Computed values

Compound; Space group; System; Functional; Remark; Highest-frequency Γ mode without LO–TO splitting [cm⁻¹]; observed
delafossite LaCuO2; R-3m; under uniaxial strain of +3% in the [11-20] direction, other dimensions fixed; LDA; without LO-TO splitting; 658; unstrained LaCuO2 (3-layer polytype, R-3m): highest zone-centre phonon = 652 cm⁻¹ (powder, Raman)
rhombohedral Ag4CaSb2; R-3m; -; PET-OMAD-S (machine-learned potential); without LO-TO splitting; 170; -
Y3Zr; Pm-3m; -; SOGGA; without LO-TO splitting; 153; -
rhombohedral CsRb2TlCl6; R3; -; GGA-PBEsol; without LO-TO splitting; 242; -
rhombohedral ordered In0.8Al0.2N; R3m; -; PET-OMat-S (machine-learned potential); without LO-TO splitting; 717; -
rhombohedral Mo2SSe2Te; R3m; (0001) plane strained biaxially by +2.4%, remaining dimensions unchanged; rVV10; without LO-TO splitting; 387; -
tetragonal Al2B3N5; I-4m2; under 4 GPa; GGA-PBEsol; without LO-TO splitting; 1131; -
hexagonal YAgO2; P6_3/mmc; -; r²SCAN; without LO-TO splitting; 650; -
trigonal SnHf3CGe3; P3m1; -; r²SCAN; without LO-TO splitting; 649; -
rhombohedral TaSi3C4; R3m; -; r²SCAN; without LO-TO splitting; 844; -
tetragonal CdSn3S4; P4/mmm; -; r²SCAN; without LO-TO splitting; 241; -
Hg6S5Te; P3m1; -; GGA-PBEsol; without LO-TO splitting; 278; -
cubic WN2; Fd-3m; -; r²SCAN; without LO-TO splitting; 1251; -
orthorhombic NaSnI3; Cmc2_1; -; rVV10; without LO-TO splitting; 158; -
tetragonal VPt; P4/mmm; uniaxial strain ε = +1% along [001]; optB88-vdW; without LO-TO splitting; 216; -
CoBiS; Pmn21; +2.25% biaxial strain in the (010) plane; r²SCAN; without LO-TO splitting; 305; -
ZnPt2In; Pmm2; -; r²SCAN; without LO-TO splitting; 191; -
perovskite KMgF3; -; +2.25% shear, axes [001] and [110]; GGA-PBEsol; without LO-TO splitting; 472; unstrained KMgF3 (cubic perovskite, Pm-3m): highest zone-centre phonon = 498 cm⁻¹ (highest of three infrared-active f1u modes, infrared absorption)
rhombohedral Au3TaS3Te; R3m; -; PET-MAD-S 1.6 (machine-learned potential); without LO-TO splitting; 394; -
triclinic Ga3Bi3Te4Se2; P-1; -; GGA-PBEsol; without LO-TO splitting; 126; -
monoclinic GaNbO4; C2/m; +3% (010) biaxial strain; PET-MAD-S 1.6 (machine-learned potential); without LO-TO splitting; 849; -
Cd4HgTe5; R3m; at 8 GPa; HSE; without LO-TO splitting; 190; -
orthorhombic Mo3Cr; Immm; +1% (001) biaxial strain; r²SCAN; without LO-TO splitting; 287; -
CsK2F3; P-3m1; -; PET-MAD-S 1.6+D3(BJ) (machine-learned potential); without LO-TO splitting; 281; -
SrCaBiI; R3m; -; GGA-PBEsol; without LO-TO splitting; 169; -
cubic TiNi2; Fd-3m; uniaxial strain ε = -0.8% along [001]; r²SCAN; without LO-TO splitting; 415; -
tetragonal AgCuCdSnS4; I-4; -; r²SCAN; without LO-TO splitting; 335; -
orthorhombic SrO2; Cmcm; +2% (001) biaxial strain; r2SCAN+D3(BJ); without LO-TO splitting; 871; unstrained SrO2 (I4/mmm): highest zone-centre phonon = 865 cm⁻¹ (powder, Raman)
rhombohedral MgHg3ZnTe5; R3m; under 6 GPa; PET-OMat-S (machine-learned potential); without LO-TO splitting; 300; -
tetragonal MnZnSi; P4/nmm; -; GGA-PBEsol; "not the ground state; without LO-TO splitting"; 385; -
tetragonal AgAlSiTe4; I-4; -; GGA-PBEsol; without LO-TO splitting; 359; -
triclinic La3AuS6; P-1; -2.4% (001) biaxial strain; GGA-PBEsol; without LO-TO splitting; 353; -